Calculated properties

Q: What does PET-OMAD-S (machine-learned potential) give for Zn2CdSe3 in P3m1, #156?
A: The bulk modulus is 57 GPa.

Task: estimate the MACE-MPA-0 (machine-learned potential) result for rock-salt gallium arsenide in Fm-3m, #225.
Answer: bulk modulus 74 GPa
Measurements on GaAs (F-43m) find a bulk modulus of 74.8 GPa.

Task: estimate the MS2 result for cubic CsSnCl3 in Pm-3m.
Answer: bulk modulus 24 GPa

Task: estimate the PBE result for InSc3N4 in P4/mmm, #123.
Answer: bulk modulus 187 GPa

Q: What does GFN1-xTB (tight binding) give for AlAs in Pa-3?
A: The bulk modulus is 67 GPa.
Experiment gives AlAs (cubic, F-43m) a bulk modulus of 78 GPa.

Task: estimate the MACE-MPA-0+D3(BJ) (machine-learned potential) result for sodium bismuth titanate (NaBiTi2O6) in P4mm, #99 (remark: doubtful: it relaxed to a cell whose proportions differ from the given one's by over 8%).
Answer: bulk modulus 73 GPa

Q: What does LDA give for HgCd4S5 in Imm2, #44?
A: The bulk modulus is 64 GPa.

Task: estimate the PET-OMAD-S (machine-learned potential) result for tantalum nitride (TaN) in P-6m2, #187 (cell parameters taken from WN).
Answer: bulk modulus 397 GPa
As measured, TaN (P-6m2) has a bulk modulus of 369 GPa (powder, synchrotron XRD in a diamond anvil cell to 41 GPa).